MgPb (P4/mmm), +2.4% biaxial strain in the (001) plane / SevenNet-0 (machine-learned potential) (remark: doubtful: it relaxed to a cell whose proportions differ from the given one's by over 8%) / E(ε) − E(0) 1.488 meV atom⁻¹ / avg. in-plane stress (+ = tension) 0.296 GPa
AuIn (P3m1), -1% biaxial strain in the (0001) plane / DFT (PBE) / out-of-plane strain ε⊥ for the (0001) orientation 0.907 %
Ba3Ti2O7 (Fmm2, #42), +2% (001) biaxial strain / rigid-ion Morse (force field) (remark: doubtful) / E(ε) − E(0) 9.386 meV atom⁻¹ / avg. in-plane stress (+ = tension) 5.069 GPa
SnGe3Se4 (Pm) / rVV10 (remark: doubtful: it includes the strain energy of another functional's geometry) / formation energy -0.30 eV per atom
tetradymite-type Sb2SeTe2 (R-3m), +0.75% shear strain between [11-20] and [0001] / HSE06 hybrid DFT (remark: doubtful: the step to a band edge, which was taken from another method's bands, may not hold here) / computed band-gap energy 0.00 eV [measured: unstrained Sb2SeTe2 (R-3m): band gap = 0.34 eV (296 K, optical transmission)]
Al2AsSb (P-4m2) / PBE+D3 / elastic modulus C13 43.26 GPa / elastic modulus C33 91.83 GPa / elastic modulus C44 44.74 GPa
ordered Al0.5In1.5SbBi (Fmm2, #42), under uniaxial strain of +2% in the [010] direction, other dimensions fixed / DFT (PBE) / D(E) averaged from about 0.2 eV below to about 0.2 eV above EF 0.326 states/eV per atom / E(ε) − E(0) 1.877 meV atom⁻¹ / longitudinal stress in uniaxial tension (+) or compression (−) 0.989 GPa
Sr2TiZrO6 (P4/mmm) / DFT (PBE) / V/N 13.4 Å³ per atom
Ba2LaRuO6 (C2/m, #12), P = 5 GPa / WC (remark: doubtful: it includes the strain energy of another functional's geometry) / enthalpy difference with respect to the R-3 structure -0.130 meV atom⁻¹
B5N2P3 (Imm2, #44) / GFN1-xTB (tight binding) / V/N 9.3 Å³ per atom
BaSrAl2As2 (Pm) / MACE-MPA-0 (machine-learned potential) / V/N 27.7 Å³ per atom
PbGe (F-43m, #216), keeping the SnGe lattice / DFT (PBE) / D(E) averaged from about 0.2 eV below to about 0.2 eV above EF 0.137 states/eV per atom
B4AsPN2 (P-42m, #111) / DFT (PBEsol) / V/N 9.0 Å³ per atom
ordered Sr0.5Ca0.5RuO3 (P4/mmm, #123), P = 4 GPa / r2SCAN meta-GGA (remark: doubtful) / magnetic moment per atom 0.40 μB per atom
V2Co3Cu3 (C2/m, #12) / PET-OMat-S (machine-learned potential) / V/N 11.5 Å³ per atom
NbSi2C3 (P3m1), -3.6% biaxial strain in the (11-20) plane / PET-OMat-S (machine-learned potential) / V/N 11.2 Å³ per atom
Cd2MgS2Se (Imm2, #44) / DFT (PBEsol) / formation energy -0.84 eV per atom
hexagonal delafossite ScCuO2, +2.4% (10-10) biaxial strain / DFT (PBEsol) / lowest ω_opt(Γ) (< 0 if imaginary) 62.04 cm^-1
ordered Cd0.5Zn0.5Se (P6_3mc, #186), +1.5% (0001) biaxial strain / HSE06@PBE / computed minimum vertical band gap 1.611 eV [measured: unstrained Cd0.5Zn0.5Se (alloy, F-43m): band gap = 2.1 eV (experimental value quoted from Adachi's 2009 compilation)]
K2TeCl6 (Fm-3m, #225), keeping the Tl2TeCl6 lattice / DFT-LDA / Hill-averaged Poisson ratio 0.317 / isotropic aggregate VP 3.640 km/s / vt (polycrystal) 1.885 km/s / θD from the mean sound velocity 213.6 K
In2GaP2As (P3m1, #156) / GFN1-xTB (tight binding) / elastic modulus C44 16.17 GPa / Hill-averaged Poisson ratio 0.344 / hardness (Vickers, empirical estimate) 3.376 GPa / isotropic aggregate VP 4.434 km/s / vt (polycrystal) 2.162 km/s / θD from the mean sound velocity 246.5 K
ZrSi2 (Fddd, #70), keeping the TiSi2 lattice / DFT (PBEsol) / computed band-gap energy 0.00 eV [measured: unstrained ZrSi2 (Cmcm): band gap = 0 eV (metallic, no gap)]
Mg3CdZn2O6 (Cm), +1.2% biaxial strain in the (001) plane / MACE-MPA-0 (machine-learned potential) / E(ε) − E(0) 1.917 meV atom⁻¹ / avg. in-plane stress (+ = tension) 1.939 GPa
theta-Al2O3 / r2SCAN meta-GGA / V/N 9.4 Å³ per atom [measured: volume = 9.37 Å³/atom (diffraction)]